Simulation summary

* tetragonal Na2GeI4 (space group I4/mmm): GGA-PBEsol (remark: without LO-TO splitting) top zone-centre optical mode 149 cm⁻¹
* CuCl2 (copper(II) chloride), sheet, +1.2% in-plane uniaxial strain perpendicular to the shortest lattice vector: r²SCAN in-plane strain perpendicular to the loading direction -0.090 %
* CrB-type manganese monoboride: r²SCAN (remark: doubtful) mean atomic volume 8.4 Å3/atom; vs experiment: MnB (Pnma): volume 8.59 Å³/atom (300 K, diffraction)
* orthorhombic ordered Cd0.25Mg0.75O (space group Pmm2): HSE06+BSE median of the energy distribution of optical transitions 7.521 eV
* triclinic C20H20S2 (space group P-1), at 0.5 GPa: HSE06+D3 computed bandgap 3.48 eV
* Mg3In2Pb3 (space group Immm): WC density of states N(E) averaged over approximately EF ± 0.2 eV 0.429 states/eV per atom
* hexagonal Hf3Zr3GaBi2 (space group P-62m): r²SCAN E_form -0.48 eV per atom
* tetragonal TaP (tantalum phosphide) (space group I4_1md): DFT-LDA mean atomic volume 15.2 Å3/atom
* rhombohedral InH3 (indium trihydride) (space group R-3c), at 10 GPa: r²SCAN a-axis length 4.477 Å, c-axis lattice parameter 12.66 Å, density ρ 5.342 g/cc, average nearest-neighbor distance ⟨dNN⟩ 1.884 Å, mean distance d_avg of the 6 nearest atoms from the In site 1.884 Å
* Ba2TiRuO6 (space group I4/mmm): PBEsol+DMFT largest paramagnetic-state d-shell local moment at long times 1.576 μB, highest instantaneous on-site magnetic moment of the d electrons 2.002 μB
* rhombohedral Al6C3N2 (space group R-3m), -1% axial strain in the [1-100] direction: r²SCAN E_strain 0.823 meV atom⁻¹, applied uniaxial stress (σ > 0 for tension) -2.650 GPa
* orthorhombic Pt3Ni3Zn2 (space group Pmmm): SevenNet-0 (machine-learned potential) (remark: without LO-TO splitting) top zone-centre optical mode 221 cm⁻¹